{"formula": "FePb2", "sg": "I4/mcm", "xc": "SevenNet-l3i5 (machine-learned potential)", "Voigt–Reuss–Hill shear modulus [GPa]": 10.36, "Young's modulus E in the Hill approximation [GPa]": 29.76, "C11 [GPa]": 95.51, "C12 [GPa]": 62.74, "C13 [GPa]": 67.19, "C33 [GPa]": 114.1}
{"formula": "ordered InAs0.4Sb0.6", "sg": "C2/m", "xc": "HSE06", "near-Fermi-level density of states (DOS, window half-width ≈ 0.4 eV) [states/eV per atom]": 0.416}
{"formula": "Ta6Ni7 (10-11)", "sg": "R-3m", "case": "t_film = 4.1 Å", "xc": "HISS", "calculated band gap [eV]": 0.0}
{"formula": "MgLa2P2", "sg": "P4/mbm", "case": "(100) surface, 11.5 Å film", "xc": "r²SCAN", "mean distance to the closest neighbouring atom [angstrom]": 2.829, "slab thickness between the outermost nuclei [angstrom]": 10.04, "closest atom–atom distance [angstrom]": 2.691}
{"formula": "Nb2Mo3S7Se3", "sg": "Cm", "case": "isolated sheet, number of layers: 1", "xc": "r2SCAN+D3(BJ)", "energy of cleavage [J/m^2]": 0.5}
{"formula": "Ba2Au5Ga", "sg": "I4mm", "case": "(100) surface, 16.3 Å film", "xc": "HSE12", "work function [eV]": 3.7}
{"formula": "InAlAsSb (110)", "sg": "Pmn21", "case": "t_film = 11.2 Å", "xc": "SCAN", "ionisation energy [eV]": 5.1}
{"formula": "chalcopyrite CuBS2", "case": "Al substitutional on B, sublattice concentration 1/10", "xc": "LDA", "remark": "doubtful: it includes the strain energy of another functional's geometry", "energy of substitution [eV]": -1.2}
{"formula": "FGT", "sg": "P63/mmc", "xc": "LDA", "near-Fermi-level density of states (DOS, window half-width ≈ 0.4 eV) [states/eV per atom]": 0.924, "spin polarization near EF [%]": -25.78, "largest local spin magnetic moment μ_spin [μ_B]": 2.239, "expt.": "ordered moment 1.625 μB (for Fe, saturation moment per Fe at 0 K)"}
{"formula": "ZrTiZnGa (100)", "sg": "I-4m2", "case": "t_film = 6.2 Å", "xc": "r²SCAN", "mean distance to the closest neighbouring atom [angstrom]": 2.802, "slab thickness between the outermost nuclei [angstrom]": 4.276, "closest atom–atom distance [angstrom]": 2.779}
{"formula": "YNiCuSi2 (100)", "sg": "I-4m2", "case": "t_film = 7.9 Å", "xc": "r²SCAN", "near-Fermi-level density of states (DOS, window half-width ≈ 0.2 eV) [states/eV per atom]": 0.600}
{"formula": "Cs2Al2P2O9", "sg": "P-1", "xc": "r2SCAN+D3(BJ)-ATM", "calculated largest energy gap near the Fermi level [eV]": 5.830, "calculated energy separation between the highest filled and lowest empty states [eV]": 5.830}
{"formula": "TaIr5 (010)", "sg": "Cmmm", "case": "t_film = 5.8 Å", "xc": "PBEsol", "calculated band gap [eV]": 0.0}
{"formula": "Ag2In (010)", "sg": "Pnma", "case": "t_film = 8.4 Å", "xc": "HSE06", "remark": "doubtful: it includes the strain energy of another functional's geometry", "surface energy σ [J/m^2]": 0.8}
{"formula": "Be3ZnO4", "sg": "I-42m", "case": "Hg substitutional on Zn, sublattice concentration 1/4", "xc": "HSE06", "calculated largest energy gap near the Fermi level [eV]": 4.574, "calculated energy separation between the highest filled and lowest empty states [eV]": 4.574}
{"formula": "Ti6ZnTe2 (10-10)", "sg": "P-62m", "case": "t_film = 18.3 Å", "xc": "r²SCAN", "near-Fermi-level density of states (DOS, window half-width ≈ 0.2 eV) [states/eV per atom]": 0.953}
{"formula": "ZnGa2SnN4", "sg": "I-4", "case": "neutral Sn-on-Ga antisite (site 1 of 2), 40-atom cell, from the pure elements", "xc": "PBEsol", "E_form [eV]": 2.1}
{"formula": "Y2Cu2GeSn", "sg": "P3m1", "case": "neutral Cu monovacancy (7-fold site), 24-atom simulation cell", "xc": "r2SCAN+SOC", "near-Fermi-level density of states (DOS, window half-width ≈ 0.4 eV) [states/eV per atom]": 0.233}
{"formula": "Ge9C (11-20)", "sg": "R3m", "case": "t_film = 7.8 Å", "xc": "vdW-DF3-opt2", "near-Fermi-level density of states (DOS, window half-width ≈ 0.2 eV) [states/eV per atom]": 0.251}
{"formula": "Ca2MgAu3Al4", "sg": "P-4m2", "xc": "r²SCAN", "unit-cell parameter a [angstrom]": 4.298, "lattice constant c [angstrom]": 11.12}
{"formula": "Hf2Au8Zn (010)", "sg": "Immm", "case": "t_film = 9.8 Å", "xc": "HSE06", "near-Fermi-level density of states (DOS, window half-width ≈ 0.2 eV) [states/eV per atom]": 0.324}
{"formula": "In3Te (110)", "sg": "Pnma", "case": "t_film = 8.8 Å", "xc": "PBEsol", "surface energy σ [J/m^2]": 0.3}
{"formula": "Sb6STe8", "sg": "Cm", "case": "isolated sheet, number of layers: 1", "xc": "rVV10", "ΔEf [eV per atom]": 0.0}
{"formula": "InGa7P6As2", "sg": "Cm", "xc": "PET-OMat-S (machine-learned potential)", "incompressibility [GPa]": 68}
{"formula": "Mg2La", "sg": "P63/mmc", "case": "neutral Mg monovacancy (site 1 of 2), 36-atom simulation cell", "xc": "HSE06", "near-Fermi-level density of states (DOS, window half-width ≈ 0.4 eV) [states/eV per atom]": 0.830}
{"formula": "Li2CeN2 (10-11)", "sg": "P-3m1", "case": "t_film = 5.4 Å", "xc": "PET-OMat-S (machine-learned potential)", "surface energy σ [J/m^2]": 0.7}
{"formula": "HfFeB4 (010)", "sg": "Cmmm", "case": "t_film = 9.0 Å", "xc": "PBEsol", "surface energy σ [J/m^2]": 3.2}
{"formula": "Be3CdZn3S7", "sg": "R3m", "case": "neutral Be monovacancy (site 1 of 3), 42-atom simulation cell", "xc": "r²SCAN", "average outward displacement of the defect's nearest neighbors [angstrom]": 0.184, "largest displacement magnitude among host-lattice atoms [angstrom]": 0.296}
{"formula": "Sc2Ge", "sg": "P4/nmm", "case": "(001) surface, 7.4 Å film", "xc": "PBEsol", "surface energy σ [J/m^2]": 1.0}
{"formula": "Ti6Ir7Al16", "sg": "Fm-3m", "case": "Mn substitutional on Ir (site 1 of 2), sublattice concentration 1/7", "xc": "mBEEF", "near-Fermi-level density of states (DOS, window half-width ≈ 0.4 eV) [states/eV per atom]": 0.508, "spin polarization near EF [%]": -16.44, "total spin magnetic moment of the cell [μ_B]": 3.555, "largest local spin magnetic moment μ_spin [μ_B]": 2.631}
{"formula": "lithium aluminum selenide", "sg": "I-42d", "xc": "HSE06", "calculated band gap [eV]": 4.0, "expt.": "LiAlSe2 (Pna21): band gap 3.6 eV (powder, optical band gap)"}
{"formula": "Co2Cu2Al (001)", "sg": "I4/mmm", "case": "t_film = 21.3 Å", "xc": "HSE06", "calculated band gap [eV]": 0.0}